Calculated properties

crystal; space group; method; band gap with spin-orbit coupling in r2SCAN [eV]; expt.
potassium palladium iodide K2PdI6; I4/m, #87; r²SCAN with spin-orbit coupling; 0.20; -
PdSeS; Cc, #9; r²SCAN with spin-orbit coupling; 0.91; PdSeS (PdS2 type): band gap = 0.65 eV
intermetallic Cs2ZnSn; Cmcm, #63; r²SCAN with spin-orbit coupling; 0.87; -
orthorhombic CsPbBr3; Pnma, #62; r²SCAN with spin-orbit coupling; 1.26; -
strontium indium tantalum oxide Sr2InTaO6; P2_1/c, #14; r²SCAN with spin-orbit coupling; 4.75; band gap = 3.84 eV (powder, diffuse reflectance)
Pb2AlBr7; P1; r²SCAN with spin-orbit coupling; 2.76; -
SrZnNF; P4/nmm, #129; r²SCAN with spin-orbit coupling; 1.80; -
lithium calcium antimonide LiCaSb; P6_3/mmc, #194; r²SCAN with spin-orbit coupling; 0.64; -